Calculated properties

1. RbAu<sub>2</sub>Br<sub>3</sub> (Cmcm, #63), on the lattice of CsAu2Br3: DFT (PBE) theoretical band-gap energy 1.43 eV
2. Sn<sub>2</sub>SSe<sub>3</sub>, atomically thin sheet, on the lattice of Mo2SSe3: DFT (r2SCAN) vacuum work function 5.54 eV
3. In<sub>4</sub>As<sub>3</sub>P (P-43m, #215): hybrid DFT (HSE06) theoretical band-gap energy 0.43 eV
4. VSnSe4 (P-3m1), spins ferromagnetic: PBE+D3(BJ) theoretical band-gap energy 0.00 eV
5. TaCu (R-3m): DFT (PBEsol) average volume per atom 15.1 Å3/atom
6. SnS<sub>2</sub>, atomically thin sheet, +1% biaxial strain in its plane: DFT (PBEsol) electron effective mass m* 0.37 m_e
7. Ti<sub>4</sub>GeSi (P-6m2, #187): r2SCAN+rVV10 (remark: doubtful: it includes the strain energy of another functional's geometry) ΔE<sub>f</sub> -0.66 eV/atom
8. AgCrSe2 (R3m), +1% biaxial strain in the (0001) plane: PBE+U net magnetic moment μ 0.75 μB per atom; vs expt.: unstrained AgCrSe2 (hexagonal delafossite-type, polar R3m): saturation moment per atom = 0.7 μB (single crystal, in a saturating field, pulsed-field magnetization)